First-principles data

| Crystal | Space group | System | Method | Remark | Result | experiment |
|---|---|---|---|---|---|---|
| HfZrMo2N4 | C2 | - | GGA-PBEsol | - | volume 10.6 Å³ per atom | - |
| Ge$_{3}$C | P3m1 | - | DFT-LDA | without LO-TO splitting | highest zone-center phonon 680 cm⁻¹ | - |
| WSSe | P-3m1 | - | rev-vdW-DF2 | - | formation energy -0.74 eV per atom | - |
| lead tin oxide (PbSnO$_{3}$) | Amm2 | - | GW (G0W0 from PBE) | - | calculated band gap 1.88 eV | PbSnO3 (Fd-3m): band gap = 2.8 eV (powder, UV-vis diffuse reflectance) |
| zirconium niobium molybdenum nitride (ZrNb$_{2}$MoN$_{4}$) | P2/m | - | MACE-MPA-0 (machine-learned potential) | - | bulk modulus 333 GPa | - |
| In4TeSe2S | P3m1 | - | PBE+D3(BJ) | doubtful: the gap is so narrow that the bands may be inverted | electron effective mass 0.06 electron masses | - |
| Re2Zn | I4/mmm | - | GGA-PBE | doubtful: it includes the strain energy of another functional's geometry | formation energy 0.15 eV per atom | - |
| intermetallic AuIn$_{3}$ | P6$_{3}$/mmc | constrained to the NiIn$_{3}$ lattice | GGA-PBEsol | doubtful | density of states within about 0.2 eV of the Fermi level 0.406 states/eV per atom | - |
| WMo | Cmmm | +1.5% biaxial strain in the (010) plane | GGA-PBE | - | density of states within about 0.2 eV of the Fermi level 0.550 states/eV per atom; mean Fermi velocity 7.563 10⁵ m/s; mean in-plane stress, positive in tension 6.538 GPa | - |
| WC-type NbN | P$\bar{6}$m2 | shear strain of +1.2% between the [1$\bar{1}$00] and [11$\bar{2}$0] directions | PET-OMat-S (machine-learned potential) | - | energy relative to the unstrained cell 0.882 meV/atom; shear stress 2.258 GPa | - |
| MnFePd3Ni3 | Pmmm | at 4.5 GPa | r2SCAN meta-GGA | - | density of states within about 0.2 eV of the Fermi level 0.455 states/eV per atom; spin polarisation near the Fermi level -43.90 %; largest spin moment on one atom 3.894 μB | - |
| intermetallic MnZn | Pm$\bar{3}$m | - | GGA-PBEsol | - | volume 12.7 Å³ per atom | volume = 14.47 Å³/atom (diffraction) |
| MgCdSnGeO$_{6}$ | R3 | - | optB88-vdW | - | calculated band gap 1.72 eV | - |
| Ga$_{4}$Sb$_{3}$Bi | Pmm2 | - | MACE-MPA-0 (machine-learned potential) | - | bulk modulus 48 GPa | - |
| chromium cobalt arsenide (Cr$_{3}$CoAs$_{4}$) | P2/m | - | PET-OMat-S (machine-learned potential) | - | bulk modulus 95 GPa | - |
| GdRh | Pm-3m | at 4 GPa | GGA-PBE | - | lattice constant a 3.423 Å; density 10.78 g/cm³; mean distance to the nearest neighbour 2.964 Å; mean distance from the Gd site to its 8 nearest neighbours 2.964 Å | GdRh (CsCl type, Pm-3m) at ambient pressure: a = 3.442 Å |
| indium aluminum telluride (InAlTe$_{2}$) | R$\bar{3}$m | - | PET-MAD-S 1.6 (machine-learned potential) | without LO-TO splitting | highest zone-center phonon 265 cm⁻¹ | - |
| intermetallic FePtNiGa | F$\bar{4}$3m | - | GGA-PBE | - | density 11.69 g/cm³; mean distance to the nearest neighbour 2.596 Å; lattice constant a 5.996 Å; mean distance from the Fe site to its 8 nearest neighbours 2.596 Å | - |
| hafnium zirconium titanium nitride (Hf$_{2}$ZrTi$_{2}$N$_{5}$) | Imm2 | - | LAK | - | density of states within about 0.2 eV of the Fermi level 0.381 states/eV per atom | - |
| tantalum niobium oxide (TaNb$_{3}$O$_{8}$) | C2/m | - | GGA-PBEsol | - | shortest distance from O to its first shell of neighbours 2.000 Å; longest distance from O to its first shell of neighbours 2.069 Å | - |
| bismuth gallium thallium oxide (Bi$_{2}$GaTlO$_{6}$) | P$\bar{6}$m2 | - | PBE0@PBE | - | calculated smallest direct gap 3.660 eV | - |
| HfSSe | P3m1 | uniaxial strain ∥ [11$\bar{2}$0]: +1% | PET-OMAD-S+D3(BJ) (machine-learned potential) | - | lowest optical phonon at the zone centre (negative if imaginary) 112.7 cm⁻¹ | - |
| Rb2SnF6 | P-3 | +1.8% shear strain between [0001] and [1-100] | GGA-PBE | - | mean distance to the nearest neighbour 2.227 Å; shortest distance from Rb to its first shell of neighbours 2.987 Å; longest distance from Rb to its first shell of neighbours 3.253 Å | - |
| lithium lanthanum vanadium arsenide (LiLaVAs$_{2}$) | Pmmm | (100)-plane biaxial strain: +3.6% | PET-OMat-S (machine-learned potential) | - | energy relative to the unstrained cell 17.26 meV/atom; mean in-plane stress, positive in tension 3.620 GPa | - |
| WSi$_{3}$C$_{4}$ | P3m1 | (0001)-plane biaxial strain: +1.5% | r2SCAN meta-GGA | - | strain normal to the (0001) plane -0.547 % | - |
| InNbO4 | Pnna | on the lattice of BiNbO4 | HSE06 hybrid DFT | - | calculated band gap 2.69 eV | - |
| B3 MgO | - | - | PBEsol+D3 | - | shear modulus (Hill average) 39.22 GPa; Young's modulus (Hill average) 105.9 GPa; elastic constant C44 75.50 GPa; transverse speed of sound in a polycrystal 3.753 km/s; elastic Debye temperature 548.5 K | MgO (Fm-3m): shear modulus = 132 GPa (298 K), Young's modulus = 303.4 GPa (ceramic), transverse speed of sound = 6.05 km/s (298 K), Debye temperature = 950 K (calorimetric, from low-temperature heat capacity) |
| cadmium chloride (CdCl$_{2}$) | R$\bar{3}$m | - | PBE+D3(BJ) | - | elastic constant C33 22.78 GPa; elastic constant C44 6.19 GPa; Poisson's ratio (Hill average) 0.297 | - |
| spinel ZnFe2O4 | Fd-3m | spins alternating (001) planes | GGA-PBEsol | - | volume 9.5 Å³ per atom | ZnFe2O4 (Fd-3m): volume = 10.74 Å³/atom (diffraction) |
| lonsdaleite Ge | - | - | GFN1-xTB (tight binding) | - | shear modulus (Hill average) 32.34 GPa; Young's modulus (Hill average) 84.08 GPa; elastic constant C11 117.6 GPa; elastic constant C12 53.55 GPa; elastic constant C13 39.37 GPa; elastic constant C33 129.9 GPa | Ge (diamond cubic, Fd-3m): shear modulus = 52 GPa (300 K, square root of c44(c11-c12)/2 from single-crystal constants); Ge (diamond, Fd-3m): Young's modulus = 136 GPa (isotropic polycrystal average) |
| HfO2 | P42/nmc | - | SevenNet-l3i5 (machine-learned potential) | without LO-TO splitting | highest zone-center phonon 671 cm⁻¹ | HfO2 (P21/c): highest zone-centre phonon = 773 cm⁻¹ (Raman scattering) |
| C14 ScOs$_{2}$ | - | uniaxial strain ∥ [1$\bar{1}$00]: +0.5% | GGA-PBE | - | density of states within about 0.4 eV of the Fermi level 0.928 states/eV per atom | - |